Computed values

Crystal  Space group  Case  measured  Functional  Volume [Å^3/atom]
KGaTe2  I-42d  -  -  HSE06  36.9
NaGaO2  R-3m  -  NaGaO2 (Pna21): volume 13.12 Å³/atom (diffraction)  HSE06  10.2
Ba3MgAg2  P4/mmm  -  -  SG4  34.4
In4GaAs4Sb  R3m  -  -  PET-MAD-S 1.6 (machine-learned potential)  28.5
LaY2Tl3S3TeSe2  Cm  -  -  rev-vdW-DF2  29.6
TiSnPtS6  R3  ε_biax = -2.4% in the (0001) plane  -  LDA  19.3
LaPtCuGa  R3m  -  -  r²SCAN+rVV10  20.1
LiNbO3-type ZnGeO3  -  -  -  BEEF-vdW  10.0
Fr2CdH4  I4/mmm  -  -  SOGGA  19.8
tetragonal SiS2  I-42d  -  volume 21.34 Å³/atom (diffraction)  r²SCAN+D4  21.7
ZrTe2  R-3m  at 1.5 GPa  -  r²SCAN+D3(BJ)  30.3
ZrMoSi6  P4/mmm  -  -  r²SCAN+rVV10  14.6
PbSnSeTe  C2/m  -  -  r²SCAN  30.9
Heusler YAu2In  Fm-3m  -  volume 20.47 Å³/atom (diffraction)  SCAN  20.6
ordered Ge2.5Si0.5N4  R-3m  -  -  r²SCAN  9.6
KMg4SbBi2  P4/mmm  +0.8% strain applied along the [001] axis  -  r²SCAN  31.6